Simulation summary

Task: estimate the MACE-MPA-0 (machine-learned potential) result for Y₂Ni₃MnGe₄ in No. 115.
Answer: volume per atom 16.6 A^3/atom

Q: What does r²SCAN+D3(BJ) give for W₂S₂SeTe in No. 156 (biaxial ε_∥ = -2%, (0001) plane)?
A: The volume per atom is 19.5 A^3/atom.

Q: What does DFT-PBEsol give for Ti₄C₂SnPb in No. 10?
A: The volume per atom is 15.0 A^3/atom.

Q: What does GFN1-xTB (tight binding) give for Ag₈Sn in No. 139?
A: The volume per atom is 18.3 A^3/atom.

Q: What does PET-OMAD-S (machine-learned potential) give for lead metastannate (PbSnO₃) in No. 99?
A: The volume per atom is 13.7 A^3/atom.
Experimentally, PbSnO3 (Fd-3m) has a volume of 15.39 Å³/atom (diffraction).

Q: What does MACE-MPA-0 (machine-learned potential) give for CrPt₉Cu₂ in No. 123?
A: The volume per atom is 14.8 A^3/atom.

Task: estimate the PET-OMat-S (machine-learned potential) result for iron hemiboride (Fe₂B) in No. 140.
Answer: volume per atom 9.0 A^3/atom
Experiment gives it a volume of 9.24 Å³/atom (diffraction).

Task: estimate the DFT-r2SCAN result for In₃Ga₃Sb₂As₄ in No. 156.
Answer: volume per atom 27.8 A^3/atom

Task: estimate the PET-MAD-S 1.6 (machine-learned potential) result for Ga₂As₂Se₃Te₃ in No. 10 (-0.5% [010] uniaxial strain).
Answer: volume per atom 26.1 A^3/atom

Task: estimate the PET-OMAD-S (machine-learned potential) result for ZrW3 in Immm.
Answer: volume per atom 16.8 A^3/atom

Q: What does r²SCAN-L give for Si2CGe in Pmc21 (-0.5% biaxial strain in the (100) plane)?
A: The volume per atom is 14.9 A^3/atom.

Q: What does optPBE-vdW give for C₂H₇ClN₄O₄Se in No. 2?
A: The volume per atom is 11.2 A^3/atom.

Task: estimate the DFT-PBEsol result for SrP₃ in No. 12 (pressure: 2 GPa).
Answer: volume per atom 20.4 A^3/atom

Task: estimate the DFT-PBEsol result for NiAs-type niobium(II) sulfide in No. 194 (atoms initially in the NiAs-type arrangement).
Answer: volume per atom 15.1 A^3/atom
In the lab, NbS (P63/mmc) shows a volume of 15.42 Å³/atom (diffraction).

Q: What does WC give for Cd₂Hg₄S₃Se₃ in No. 8 (biaxial ε_∥ = -1.6%, (100) plane)?
A: The volume per atom is 27.0 A^3/atom.

Task: estimate the DFT-r2SCAN result for TlHgNO₃Cl₂ in No. 194.
Answer: volume per atom 20.0 A^3/atom

Q: What does DFT-r2SCAN give for Zr₆AuBi₂ in No. 189?
A: The volume per atom is 23.1 A^3/atom.

Task: estimate the vdW-DF2 result for YAu₃B₂ in No. 191.
Answer: volume per atom 17.3 A^3/atom

Task: estimate the MS1 result for Co3Si in Pm-3m (spins ferromagnetic) (remark: doubtful).
Answer: volume per atom 10.7 A^3/atom

Q: What does DFT-r2SCAN give for gamma-tellurium(IV) oxide (+1% [001] uniaxial strain)?
A: The volume per atom is 15.7 A^3/atom.
Experiment gives unstrained TeO2 (P212121) a volume of 15.23 Å³/atom (diffraction).

Q: What does DFT-r2SCAN give for rubidium germanium trichloride (RbGeCl₃) in No. 31?
A: The volume per atom is 29.7 A^3/atom.
In experiments on RbGeCl3 (P21/m), the volume is 30.86 Å³/atom (diffraction).

Task: estimate the HSE06+D3 result for BiTe2I4 in P-1.
Answer: volume per atom 44.6 A^3/atom

Q: What does SCAN give for antiperovskite tetracobalt nitride (pressure: 16 GPa)?
A: The volume per atom is 9.5 A^3/atom.

Task: estimate the DFT-r2SCAN result for V3RhPt4 in Amm2.
Answer: volume per atom 14.1 A^3/atom

Task: estimate the DFT-PBEsol result for CoNi₃Ag₂ in No. 156.
Answer: volume per atom 12.6 A^3/atom

Task: estimate the CHGNet 0.3.0 (machine-learned potential) result for KLaZrSnO₆ in No. 82 (biaxial ε_∥ = -2%, (110) plane).
Answer: volume per atom 13.7 A^3/atom

Q: What does DFT-PBEsol give for dinickel germanide (Ni₂Ge) in No. 189?
A: The volume per atom is 11.6 A^3/atom.

Task: estimate the DFT-PBEsol result for Pb₇SnS₆Se₂ in No. 10 (biaxial ε_∥ = +3%, (100) plane).
Answer: volume per atom 27.0 A^3/atom

Task: estimate the DFT-PBEsol result for high-temperature trivanadium pentoxide in No. 15 (pressure: 5 GPa).
Answer: volume per atom 9.7 A^3/atom
When V3O5 (C2/c) at ambient pressure is measured, the volume is 10.17 Å³/atom (diffraction).

Task: estimate the DFT-r2SCAN result for Nb₂TaSiGe₅ in No. 5 (biaxial ε_∥ = -1.2%, (001) plane).
Answer: volume per atom 15.5 A^3/atom

Q: What does PET-OMat-S (machine-learned potential) give for MoFe₇ in No. 187?
A: The volume per atom is 11.1 A^3/atom.

Task: estimate the DFT (LDA) result for cadmium hafnate (CdHfO₃) in No. 148.
Answer: volume per atom 12.6 A^3/atom